1. YAlO3 in P3m1, -3% biaxial strain in the (0001) plane: DFT-r2SCAN atomic volume 12 Å^3/atom; vs experimental value: unstrained YAlO3 (P63/mmc): volume 12.34 Å³/atom (diffraction)
2. Ta2VMo2 in R-3m: PBEsol+DMFT computed energy band gap 0.0 eV
3. InGaAl2N4 in Amm2, -0.5% (001) biaxial strain: DFT-r2SCAN strain energy per atom 0.501 meV/atom, average in-plane stress (tensile positive) -1.246 GPa
4. V in Im-3m, +0.75% [111] uniaxial strain: DFT-r2SCAN c-axis resistivity–mean free path product 3.470 10⁻¹⁶ Ω m², strain energy per atom 0.223 meV/atom, axial stress under uniaxial loading (tensile positive) 0.466 GPa